DFT results

YTiPdCu in F-43m
functional: HISS
density of electronic states g(E) within roughly 0.2 eV on either side of the Fermi level: 0.495 states/eV per atom
spin polarization around the Fermi energy: -0.27 %
highest spin magnetic moment among all atomic sites: 1.652 Bohr magnetons

YCuAl2 in Cmcm
functional: r²SCAN
formation enthalpy: -0.50 eV atom⁻¹

TlScTe2 in R3m
functional: LDA
G_VRH: 22.66 GPa
Young's modulus (Voigt–Reuss–Hill average): 57.74 GPa
stiffness matrix element C11: 65.88 GPa
stiffness matrix element C12: 25.34 GPa
stiffness matrix element C13: 30.33 GPa
stiffness matrix element C33: 82.48 GPa

TiVGe in P-62m
functional: GGA-PBEsol
formation enthalpy: -0.53 eV atom⁻¹

Ta3Zr5 in P4/mmm
functional: r²SCAN
density of electronic states g(E) within roughly 0.2 eV on either side of the Fermi level: 1.616 states/eV per atom

double perovskite strontium aluminum tantalate in Fm-3m
functional: HSE06
lattice constant a: 7.779 angstrom
mass per unit volume: 6.761 g/cm^3
average nearest-neighbor distance ⟨dNN⟩: 2.088 angstrom
shortest Al–X distance (X in the first shell): 1.914 angstrom
maximum distance from Al to its first-shell neighbors: 1.914 angstrom
experimental value: a = 7.795 Å (polycrystal)

Ca3SnF2 in Cmcm, +0.8% equibiaxial strain in (001)
functional: WC
elastic strain energy: 0.694 meV atom⁻¹
average in-plane stress (σxx + σyy)/2 (tensile > 0): 0.600 GPa

Br2ICl in C2/m, +1.5% equibiaxial strain in (001)
functional: HSE06+D3
calculated VBM–CBM gap: 2.27 eV

La6As2SbBi3 in C2/m
functional: rMGGAC
density of electronic states g(E) within roughly 0.4 eV on either side of the Fermi level: 0.120 states/eV per atom

NbVMo2 in Fm-3m
functional: LDA
remark: without LO-TO splitting
highest optical phonon frequency at Γ: 281 cm⁻¹

Ag2HgSiSeTe3 in Cm
functional: LDA
formation enthalpy: -0.10 eV atom⁻¹

GaAlSb2 in R3m, -1.2% biaxial strain in the (0001) plane
functional: MS0
calculated VBM–CBM gap: 0.62 eV

Cd4Hg2SSe5 in P3m1
functional: PET-OMat-S (machine-learned potential)
mean atomic volume: 29.6 A^3/atom

La3AuS6 in P-1, -3.6% equibiaxial strain in (001)
functional: HSE06
minimum optical phonon frequency ω_min at the Γ point (imaginary modes negative): 47.97 cm⁻¹

Ta2Co in I4/mcm, (110)-plane biaxial strain: +2%, cell clamped out of plane
functional: HSE06
remark: without LO-TO splitting
highest optical phonon frequency at Γ: 297 cm⁻¹

Ba3Ti2O7 in I4/mmm
functional: HSE06
calculated VBM–CBM gap: 3.41 eV

Ga2Al2As2PSb in P2
functional: r²SCAN+SOC
mean atomic volume: 23.7 A^3/atom

IrCu3 in I4/mmm
functional: HSE06
density of electronic states g(E) within roughly 0.2 eV on either side of the Fermi level: 0.257 states/eV per atom
mean Fermi speed: 3.166 10⁵ m/s

Mg3ZnO4 in Pm-3m, -1.5% axial strain in the [111] direction
functional: LDA (VWN)
calculated direct band gap: 3.419 eV

disodium peroxide (NaO) in P63/mmc, under an applied pressure of 1.5 GPa
functional: r²SCAN
remark: without LO-TO splitting
highest optical phonon frequency at Γ: 789 cm⁻¹
experimental value: NaO (P-62m) at ambient pressure: highest zone-centre phonon 794 cm⁻¹ (powder, Raman)

AgAcPb2Se4 in I4/mmm, on the lattice of NaAcPb2Se4
functional: GGA-PBEsol
remark: doubtful
average high-frequency dielectric constant: 14.77
polarization-averaged long-wavelength refractive index: 3.843

NaBaCaAgBr6 in R3
functional: rev-vdW-DF2
hole eff. mass (directional harmonic avg.): 2.356 m₀

In3GaAl3As7 in R3m
functional: GGA-PBEsol
remark: without LO-TO splitting
highest optical phonon frequency at Γ: 369 cm⁻¹

Sr4SSe3 in P4/mmm
functional: r²SCAN
formation enthalpy: -2.40 eV atom⁻¹